| Formula | Space group | Case | Method | Enthalpy of formation [eV/atom] | lab value |
|---|---|---|---|---|---|
| CdHg2 | I4/mmm | - | r2SCAN | 0.01 | - |
| Pb2Mg2Ba | P4/nmm | - | PBE | -0.39 | - |
| ScPrSi | I4/mmm | - | PBE | -0.61 | - |
| Sn2PdRuTa2 | I-42d | - | PBE | -0.24 | - |
| Al7Ca4Sr3 | R-3m | - | r2SCAN | -0.24 | - |
| UMn2O6 | C2/m | - | r2SCAN+U | -2.51 | - |
| VFeO4 | F-43m | - | PBE+U | -2.10 | VFeO4 (P-1): formation enthalpy = -277.72 kcal/mol (298 K) |
| MnLi5N4 | P-42m | - | r2SCAN | -0.49 | - |
| CuHo2CsSe4 | Cmcm | - | PBE | -1.49 | - |
| RhO2H | Pmn21 | - | PBE+D3 | -0.89 | - |
| Be15Os6Ni8 | Fm-3m | no spin | r2SCAN | -0.34 | - |
| HfLa2N3F | P4/nmm | - | PBE | -2.00 | - |
| Mg2Gd3Na3S8 | C2 | - | PBE | -1.71 | - |
| Tl2La3Ca3N2 | Cmmm | - | PBE | -0.77 | - |
| Mn2CsAsPo | P4/mmm | - | r2SCAN+rVV10 | -0.67 | - |
| ErBi | Fm-3m | - | r2SCAN+rVV10 | -1.07 | formation enthalpy = -180 kJ/mol (give or take 0.052, at 300 K, by direct isoperibolic calorimetry) |